crystal  symmetry  case  functional  remark  result  experiment
cubic strontium hafnate  -  -  PET-MAD-S 1.6 (machine-learned potential)  -  isotropic shear modulus μ (Hill approximation) 106.2 GPa; modulus of elasticity (Hill average) 262.8 GPa; c11 362.7 GPa; c12 69.18 GPa; c44 85.31 GPa; VRH Poisson's ratio 0.238  SrHfO3 (orthorhombic perovskite, Pnma): shear modulus = 87.9 GPa (ceramic, 298 K, 91% dense, ultrasonic pulse-echo), Young's modulus = 220 GPa (ceramic, 298 K, 91% dense, ultrasonic pulse-echo)
AlB2-type magnesium diboride  P6/mmm  -  PET-OMAD-S (machine-learned potential)  -  isotropic shear modulus μ (Hill approximation) 121.8 GPa; modulus of elasticity (Hill average) 288.6 GPa; c11 442.8 GPa; c12 77.49 GPa; c13 16.25 GPa; c33 305.4 GPa  shear modulus = 115.3 GPa (ceramic, resonant ultrasound spectroscopy), Young's modulus = 273.5 GPa (ceramic, resonant ultrasound spectroscopy)
MgZnSe₂  R3m  -  PET-OMat-S (machine-learned potential)  -  isotropic shear modulus μ (Hill approximation) 20.44 GPa; modulus of elasticity (Hill average) 53.87 GPa; relative energy E_rel (reference: R3̄m structure) -171.0 meV atom⁻¹  -
marcasite iron ditelluride  Pnnm  -  DFT (PBE)  -  isotropic shear modulus μ (Hill approximation) 70.60 GPa; modulus of elasticity (Hill average) 168.5 GPa; VRH Poisson's ratio 0.193; polycrystalline longitudinal sound velocity 4.870 km s⁻¹; polycrystalline transverse sound velocity 3.003 km s⁻¹; Debye temperature Θ_D from the average sound velocity 352.0 K  -
GaB₃P₄  P4̄3m  -  GFN1-xTB (tight binding)  -  isotropic shear modulus μ (Hill approximation) 78.27 GPa; modulus of elasticity (Hill average) 193.9 GPa; c11 209.3 GPa; c12 80.86 GPa; c44 89.33 GPa; VRH Poisson's ratio 0.239  -
Sn₂PbSi  P3m1  -  PET-MAD-S 1.6 (machine-learned potential)  -  isotropic shear modulus μ (Hill approximation) 17.90 GPa; modulus of elasticity (Hill average) 47.22 GPa; c11 67.83 GPa; c12 33.97 GPa; c13 26.58 GPa; c33 81.74 GPa  -
NaTe₂O₆  Fd3̄m  -  MACE-MPA-0 (machine-learned potential)  -  isotropic shear modulus μ (Hill approximation) 49.85 GPa; modulus of elasticity (Hill average) 124.6 GPa; c11 138.1 GPa; c12 55.14 GPa; c44 56.36 GPa; VRH Poisson's ratio 0.249  -
BaNi₂GaSi  I4mm  -  MACE-MPA-0 (machine-learned potential)  -  isotropic shear modulus μ (Hill approximation) 16.43 GPa; modulus of elasticity (Hill average) 44.22 GPa; c11 101.3 GPa; c12 7.06 GPa; c13 40.05 GPa; c33 54.94 GPa  -
hexagonal boron nitride  -  -  GFN1-xTB (tight binding)  -  isotropic shear modulus μ (Hill approximation) 79.68 GPa; modulus of elasticity (Hill average) 197.6 GPa; relative energy E_rel (reference: P6̄m2 structure) -0.34 meV atom⁻¹; VRH Poisson's ratio 0.240  Young's modulus = 35 GPa (hexagonal, ceramic, hot-pressed, perpendicular direction), Poisson's ratio = 0.3 (hexagonal (h-BN)); BN (zincblende, F-43m): shear modulus = 410 GPa (ceramic, resonance ultrasound spectroscopy with micromechanics correction)
Bi2Sb2S3Te3  Cm  -  MACE-MPA-0+D3(BJ) (machine-learned potential)  -  isotropic shear modulus μ (Hill approximation) 15.69 GPa; modulus of elasticity (Hill average) 41.30 GPa  -
Sr₂ZrOsO₆  P4/mmm  -  MACE-MPA-0 (machine-learned potential)  -  isotropic shear modulus μ (Hill approximation) 66.76 GPa; modulus of elasticity (Hill average) 175.7 GPa; c11 253.1 GPa; c12 110.4 GPa; c13 98.13 GPa; c33 316.4 GPa  -
Hf₂NbTa₂C₅  Imm2  -  PET-OMAD-S (machine-learned potential)  -  isotropic shear modulus μ (Hill approximation) 163.7 GPa; modulus of elasticity (Hill average) 408.2 GPa; VRH Poisson's ratio 0.247; polycrystalline longitudinal sound velocity 6.199 km s⁻¹; polycrystalline transverse sound velocity 3.592 km s⁻¹; Debye temperature Θ_D from the average sound velocity 527.2 K  -
Ba₂CaSn₃O₉  P4/mmm  -  rigid-ion Morse (force field)  -  isotropic shear modulus μ (Hill approximation) 90.04 GPa; modulus of elasticity (Hill average) 226.3 GPa; c11 277.1 GPa; c12 97.24 GPa; c13 92.20 GPa; c33 279.0 GPa  -
Cd₂ZnSe₃  Imm2  -  DFT (PBEsol)  -  isotropic shear modulus μ (Hill approximation) 18.80 GPa; modulus of elasticity (Hill average) 50.74 GPa; VRH Poisson's ratio 0.349; polycrystalline longitudinal sound velocity 3.815 km s⁻¹; polycrystalline transverse sound velocity 1.835 km s⁻¹  -
cubic STO  Pm3̄m  -  PW91  -  isotropic shear modulus μ (Hill approximation) 114.4 GPa; modulus of elasticity (Hill average) 281.1 GPa; c11 325.7 GPa; c12 96.27 GPa; c44 114.1 GPa  shear modulus = 116.78 GPa (perovskite, 298 K, Hill average of single-crystal elastic constants, ultrasonic pulse), Young's modulus = 285 GPa, C11 = 315 GPa (cubic perovskite, single crystal, 300 K, resonant ultrasound spectroscopy), C12 = 104 GPa (cubic perovskite, resonant ultrasound spectroscopy), C44 = 123.6 GPa (single crystal, 293 K, ultrasonic)
RhCo  P6̄m2  -  SevenNet-l3i5 (machine-learned potential)  -  isotropic shear modulus μ (Hill approximation) 73.89 GPa; modulus of elasticity (Hill average) 195.6 GPa; c11 269.3 GPa; c12 136.2 GPa; c13 123.4 GPa; c33 366.8 GPa  -
Ga₄PAs₂Sb  P3m1  -  GFN1-xTB (tight binding)  -  isotropic shear modulus μ (Hill approximation) 23.80 GPa; modulus of elasticity (Hill average) 62.91 GPa; c11 88.91 GPa; c12 51.27 GPa; c13 30.77 GPa; c33 126.2 GPa  -
Ga5InP6  P3m1  -  PET-OMat-S (machine-learned potential)  -  isotropic shear modulus μ (Hill approximation) 44.43 GPa; modulus of elasticity (Hill average) 110.5 GPa; c11 136.8 GPa; c12 42.14 GPa; c13 34.12 GPa; c33 152.8 GPa  -
Ti₂IrNiSi₂  P2₁/m  -  PET-OMat-S (machine-learned potential)  -  isotropic shear modulus μ (Hill approximation) 88.15 GPa; modulus of elasticity (Hill average) 228.3 GPa  -
In₃PSb₂  I4̄m2  -  DFT (PBE)  doubtful  isotropic shear modulus μ (Hill approximation) 21.59 GPa; modulus of elasticity (Hill average) 55.41 GPa; c11 75.57 GPa; c12 20.09 GPa; c13 32.44 GPa; c33 62.61 GPa  -
CdCuO2  P4/mmm  -  CHGNet 0.3.0 (machine-learned potential)  -  isotropic shear modulus μ (Hill approximation) 35.88 GPa; modulus of elasticity (Hill average) 99.00 GPa; c11 198.2 GPa; c12 120.0 GPa; c13 104.4 GPa; c33 182.1 GPa  -
Mo3Co  P4/mmm  -  EAM (force field)  -  isotropic shear modulus μ (Hill approximation) 98.51 GPa; modulus of elasticity (Hill average) 253.9 GPa; c11 329.2 GPa; c12 120.9 GPa; c13 139.6 GPa; c33 347.7 GPa  -
In₂BP₂As  Imm2  -  PET-OMAD-S (machine-learned potential)  -  isotropic shear modulus μ (Hill approximation) 41.85 GPa; modulus of elasticity (Hill average) 106.4 GPa; VRH Poisson's ratio 0.272; H_V (empirical estimate) 6.319 GPa; polycrystalline longitudinal sound velocity 5.152 km s⁻¹; polycrystalline transverse sound velocity 2.884 km s⁻¹  -
Cd₃Zn₃Se₂Te₄  P3m1  -  PET-MAD-S 1.6 (machine-learned potential)  -  isotropic shear modulus μ (Hill approximation) 17.31 GPa; modulus of elasticity (Hill average) 45.94 GPa; c11 70.37 GPa; c12 29.70 GPa; c13 29.43 GPa; c33 81.88 GPa  -
MgSiN2  R3m  on the lattice of MgGeN2  MACE-MPA-0 (machine-learned potential)  -  isotropic shear modulus μ (Hill approximation) 48.69 GPa; modulus of elasticity (Hill average) 122.7 GPa; c11 145.9 GPa; c12 75.69 GPa; c13 26.83 GPa; c33 218.7 GPa  unstrained MgSiN2 (Pna21): shear modulus = 113 GPa (powder), Young's modulus = 281 GPa (powder)
Mo₂Se₃Te  P3̄m1  -  PBE+D3(BJ)  -  isotropic shear modulus μ (Hill approximation) 40.47 GPa; modulus of elasticity (Hill average) 97.01 GPa; c11 172.3 GPa; c12 37.37 GPa; c13 13.99 GPa  -
Fe₃Co₂Pd  P4/mmm  -  PET-OMat-S (machine-learned potential)  -  isotropic shear modulus μ (Hill approximation) 68.64 GPa; modulus of elasticity (Hill average) 181.9 GPa; c11 231.9 GPa; c12 126.8 GPa; c13 152.3 GPa; c33 239.0 GPa  -
Ru₂GeSi  Pmn2₁  -  PET-OMat-S (machine-learned potential)  -  isotropic shear modulus μ (Hill approximation) 91.17 GPa; modulus of elasticity (Hill average) 236.7 GPa  -
Li₂NbAsO₆  R3  -  SevenNet-l3i5 (machine-learned potential)  -  isotropic shear modulus μ (Hill approximation) 33.72 GPa; modulus of elasticity (Hill average) 88.65 GPa; c11 206.5 GPa; c12 98.23 GPa; c13 20.54 GPa; c33 102.6 GPa  -
AgCu₂Al₆  P2/m  -  PET-OMAD-S (machine-learned potential)  -  isotropic shear modulus μ (Hill approximation) 36.42 GPa; modulus of elasticity (Hill average) 95.87 GPa; VRH Poisson's ratio 0.316; polycrystalline longitudinal sound velocity 5.594 km s⁻¹; polycrystalline transverse sound velocity 2.901 km s⁻¹; Debye temperature Θ_D from the average sound velocity 376.6 K  -
HgCdSTe  P4̄m2  -  PBE+D3(BJ)  -  isotropic shear modulus μ (Hill approximation) 10.00 GPa; modulus of elasticity (Hill average) 28.06 GPa; c11 72.22 GPa; c12 30.08 GPa; c13 42.35 GPa; c33 56.10 GPa  -
MnCoAs  P4/nmm  -  MACE-MPA-0 (machine-learned potential)  -  isotropic shear modulus μ (Hill approximation) 52.55 GPa; modulus of elasticity (Hill average) 137.3 GPa; c11 178.3 GPa; c12 56.79 GPa; c13 92.06 GPa; c33 258.9 GPa  -